First-principles data

- NbPt<sub>2</sub> (Immm): HSE06 hybrid DFT volume 15.6 Å3/atom; vs experiment: volume = 15.60 Å³/atom (diffraction)
- Ba<sub>2</sub>HfS<sub>4</sub> (I4/mmm): optPBE-vdW volume 27.9 Å3/atom
- Hf2AlC (C2/m): HISS volume 16.5 Å3/atom
- Sb4Te4SeS (P2/m): HSE06+D3(BJ) volume 28.2 Å3/atom
- ScCu<sub>4</sub>ZnAl<sub>2</sub> (P4/mmm): SG4 volume 13.7 Å3/atom
- Al<sub>2</sub>Te<sub>5</sub> (I4/m): PET-OMAD-S (machine-learned potential) volume 30.4 Å3/atom
- Sc<sub>2</sub>S (P4/nmm): HSE06 hybrid DFT volume 20.3 Å3/atom
- Sn<sub>2</sub>OFBr (Cmme): DFT (PBEsol) volume 19.7 Å3/atom
- Au<sub>3</sub>PO<sub>4</sub> (P-3m1): rVV10 volume 14.8 Å3/atom
- SnHf<sub>2</sub>SiO<sub>8</sub> (P2/m): HSE06 hybrid DFT volume 11.2 Å3/atom
- CuRh<sub>4</sub>Ti<sub>5</sub> (P4/mmm): r2SCAN meta-GGA volume 14.6 Å3/atom
- TaNb2Mn3Co3Ga3 (Imm2): MACE-MPA-0 (machine-learned potential) volume 13.4 Å3/atom